[MS2] rutile TiO2 (space group P42/mnm): computed bandgap energy = 2.23 eV [measured: band gap = 2.9 eV (rutile, indirect)]
[r2SCAN meta-GGA] TiPd3 (space group #59), (001) biaxial strain, ε = -1.5%: computed bandgap energy = 0.00 eV
[DFT (PBEsol)] SbGa3Se4Te2 (space group #8), uniaxial [100] strain of +0.8%: computed bandgap energy = 0.51 eV
[HSE06 hybrid DFT] zinc-blende InP (space group #216), under +6.75% shear between [001] and [110]: computed bandgap energy = 1.11 eV [measured: unstrained InP (zincblende, F-43m): band gap = 1.42 eV]
[HSE06 hybrid DFT] GdYO4 (space group Cm), on the lattice of LuYO4: computed bandgap energy = 5.75 eV
[HSEsol] Sb2S3 (space group #167), under 1.5 GPa pressure: computed bandgap energy = 1.43 eV [measured: Sb2S3 (orthorhombic, Pnma) at ambient pressure: band gap = 1.7 eV (300 K)]
[HSE06 hybrid DFT] KMnBiCl6 (space group #149), ferromagnetic configuration: computed bandgap energy = 4.70 eV
[r2SCAN meta-GGA] Pb2Zn3STe4 (space group #160), lattice fixed to that of Cd2Zn3STe4: computed bandgap energy = 0.65 eV
[DSH] MgLa2SnO6 (space group #148): computed bandgap energy = 7.04 eV
[vdW-DF3-opt2] Ba2Ag3Se2Te2 (space group #139): computed bandgap energy = 0.00 eV
[LMBJ] Pb2YNbO6 (space group #12): computed bandgap energy = 3.02 eV
[rSCAN] Li2PbGeS3Se (space group #35), Cm chemical order, 44% hetero-pairs: computed bandgap energy = 2.15 eV